Simulation summary

Crystal, Symmetry, System, experimental value, Functional, Remark, Result
ordered W0.5Mo0.5Co3, P-6m2, -, -, GGA-PBEsol, -, formation energy -0.11 eV/atom
YPbPS, P4/mmm, -, -, vdW-DF-cx, -, elastic constant C33 173.3 GPa; elastic constant C44 24.32 GPa; Poisson's ratio (Hill average) 0.260; longitudinal speed of sound in a polycrystal 4.659 km/s; transverse speed of sound in a polycrystal 2.653 km/s; elastic Debye temperature 303.8 K
Ga4SbAs3, P-43m, +3% uniaxial strain along [110], -, GFN1-xTB (tight binding), -, "energy relative to the unstrained cell 4.706 meV/atom; uniaxial stress, positive in tension 1.956 GPa"
LiNbF3, P63/mmc, -, -, LAK, -, density of states within about 0.2 eV of the Fermi level 1.168 states/eV per atom
CdSnO3, R32, under biaxial strain of -1.5% in the (0001) plane, -, MACE-MPA-0 (machine-learned potential), -, "energy relative to the unstrained cell 5.127 meV/atom; mean in-plane stress, positive in tension -4.120 GPa"
cubic LaTiO3, -, -, -, GGA-PBEsol, -, density of states within about 0.2 eV of the Fermi level 0.416 states/eV per atom
CrTiN2, P4/mmm, same cell size and shape as CrZrN2, -, LDA (VWN), -, density of states within about 0.2 eV of the Fermi level 0.467 states/eV per atom; mean Fermi velocity 4.411 10⁵ m/s; spin polarisation near the Fermi level 8.31 %; largest spin moment on one atom 2.563 μB
LaBiAl2O6, P4/mmm, -, -, MACE-MPA-0 (machine-learned potential), -, shear modulus (Hill average) 113.7 GPa; Young's modulus (Hill average) 286.2 GPa; elastic constant C11 316.0 GPa; elastic constant C12 137.1 GPa; elastic constant C13 137.7 GPa; elastic constant C33 316.4 GPa
ErZn5, P6/mmm, uniaxial strain ε = -1.5% along [0001], "unstrained ErZn5 (P6/mmm): a = 5.388, c = 4.185 Å (diffraction)", GGA-PBE, "doubtful: the cells may be in different spin or electronic states, so their differences needn't come from the stated change", lattice constant a 5.362 Å; density 7.899 g/cm³; mean distance to the nearest neighbour 2.681 Å; shortest distance from Er to its first shell of neighbours 3.096 Å; longest distance from Er to its first shell of neighbours 3.397 Å; mean transverse strain 0.337 %
8H-SiC, -, under biaxial strain of +3% in the (10-10) plane, "unstrained SiC (cubic, F-43m): smallest direct gap = 6.0 eV (300 K)", HSE06@PBE, -, calculated smallest direct gap 3.783 eV
VWCN, R3m, -, -, PET-OMAD-S (machine-learned potential), -, lowest optical phonon at the zone centre (negative if imaginary) 209.3 cm⁻¹
TiSi2O6, C2, -, -, SevenNet-l3i5 (machine-learned potential), -, volume 15.5 Å³/atom